Compound	Symmetry	System	Method	Remark	Result	experiment
BrNTi	R-3m	-1% uniaxial strain along [11-20]	rVV10	-	lowest optical phonon frequency at Γ (imaginary shown as negative) 77.48 1/cm	-
PbTi2Zn	P4/mmm	on the lattice of Ti2ZnGa	HSE06	-	lowest optical phonon frequency at Γ (imaginary shown as negative) 164.6 1/cm	-
PbSiSn	P3m1	-	LDA	-	elastic stiffness constant C33 98.90 GPa; elastic stiffness constant C44 25.18 GPa; isotropic Poisson ratio (VRH) 0.264; polycrystalline P-wave velocity 3.634 km s⁻¹; transverse acoustic velocity vT in polycrystalline form 2.058 km s⁻¹; θD from elastic constants 221.0 K	-
BeHgS3Zn	Imm2	+1.5% biaxial strain in the (100) plane	rMGGAC	-	theoretical minimum direct energy gap 2.119 eV	-
ordered Ba0.25Ca0.75Te	Cmmm	-	r²SCAN+rVV10	doubtful	electron effective mass m* 0.37 m_0	-
IrNb3Pd2	P4/mmm	-	r²SCAN	-	average volume per atom 16 A^3/atom	-
HgSeTeZn	Cm	-	PBEsol	-	Voigt–Reuss–Hill shear modulus 17.24 GPa; VRH-averaged elastic modulus E 46.31 GPa; highest Gamma-point phonon wavenumber of the calculated cell 212.2 1/cm; isotropic Poisson ratio (VRH) 0.343; polycrystalline P-wave velocity 3.224 km s⁻¹; transverse acoustic velocity vT in polycrystalline form 1.576 km s⁻¹	-
Heusler AlCo2Ti	Fm-3m	+3.6% biaxial strain in the (001) plane	HSE06	doubtful	density of states within about 0.2 eV of the Fermi energy 0.317 states/eV per atom; spin polarization around the Fermi energy 33.68 %; max. atomic spin moment ms 1.220 μB	unstrained AlCo2Ti (Fm-3m): ordered moment 0.35 μB (for Co)
tiemannite (HgSe)	-	-	LDA	-	average volume per atom 28 A^3/atom	volume 28.15 Å³/atom (diffraction)
Be5Pt	F-43m	+3.38% shear strain between [001] and [110]	PBEsol	-	lowest optical phonon frequency at Γ (imaginary shown as negative) 266.4 1/cm	-
Ti2Cu	Fmmm	-	MACE-MPA-0 (machine-learned potential)	-	average volume per atom 15 A^3/atom	-
InGa5Sb6	R3	-1% biaxial strain in the (0001) plane	r²SCAN	-	cell length a 7.494 angstrom; unit-cell parameter c 21.71 angstrom; volumetric mass density 5.634 g/cm^3; average nearest-neighbour interatomic distance 2.650 angstrom; shortest In–neighbor distance in the first coordination shell 2.785 angstrom; maximum distance from In to its first-shell neighbors 2.800 angstrom	-
Ag2Ru5	I4/mmm	-	MACE-MPA-0 (machine-learned potential)	-	average volume per atom 15 A^3/atom	-
MgScZr	I4mm	-	HSE06	-	theoretical band gap 0.0 eV	-
SeSnSr2Te3	Ama2	-	LDA	-	theoretical band gap 1.2 eV	-
Cl2Pb2Te	P-3m1	-	LDA	-	directionally averaged hole effective mass (harmonic mean) 0.398 m_0; Voigt–Reuss–Hill shear modulus 15.32 GPa; VRH-averaged elastic modulus E 41.80 GPa; elastic stiffness constant C11 66.99 GPa; elastic stiffness constant C12 41.93 GPa	-
Ta3W5	Cmmm	-	PET-OMat-S (machine-learned potential)	without LO-TO splitting	highest Γ-point phonon frequency 200 1/cm	-
In2O8SnTe	Cmmm	at 6 GPa	r²SCANh	-	average volume per atom 12 A^3/atom	-
BeTe4Zn3	I-42m	+2% biaxial strain in the (001) plane	DSH	-	theoretical minimum direct energy gap 2.907 eV	-
BiPb2Sr	P4/mmm	-0.8% biaxial strain in the (110) plane	PBEsol	-	lowest optical phonon frequency at Γ (imaginary shown as negative) 39.12 1/cm	-
FHg	I4/mmm	-	LDA+SOC	without LO-TO splitting	highest Γ-point phonon frequency 357 1/cm	-
GaRe5	Cmmm	+3% biaxial strain in the (100) plane	r²SCAN	-	average volume per atom 15 A^3/atom	-
Ti2GeAsTe2	P-4m2	-	r²SCAN+D3(BJ)	-	density of states within about 0.2 eV of the Fermi energy 0.341 states/eV per atom	-
ScBiAs2Se4Te2	Cm	-	rVV10	-	average volume per atom 28 A^3/atom	-
KLuSe2	P-3m1	+2% biaxial strain in the (10-10) plane	r²SCAN	without LO-TO splitting	highest Γ-point phonon frequency 181 1/cm	-
I6MgV2	C2/m	-	r²SCAN+D3(BJ)	-	average nearest-neighbor distance at the 3-coordinate I site 2.869 angstrom	-
Br6Cd2InNa	R3	-	PBEsol	-	directionally averaged hole effective mass (harmonic mean) 1.981 m_0; Voigt–Reuss–Hill shear modulus 6.71 GPa; VRH-averaged elastic modulus E 18.65 GPa; elastic stiffness constant C11 39.87 GPa; elastic stiffness constant C12 28.21 GPa; elastic stiffness constant C13 22.16 GPa	-
FeNb11	Immm	-	r²SCAN+rVV10	-	density of states within about 0.4 eV of the Fermi energy 1.089 states/eV per atom	-
Cd2S5SeZn4	P1	-	r²SCAN	-	static dielectric constant ε0 9	-
La2NiZn	Amm2	at 3 GPa	OFR2	-	average volume per atom 23 A^3/atom	-
Al2Cu	C2/c	-	PBEsol	-	electron-phonon coupling strength λ 0.392; average distance an electron travels between collisions at 300 K 12.79 nm	-
AgTi4	I4/mmm	on the lattice of AgAl4	PBEsol	-	theoretical band gap 0.0 eV	-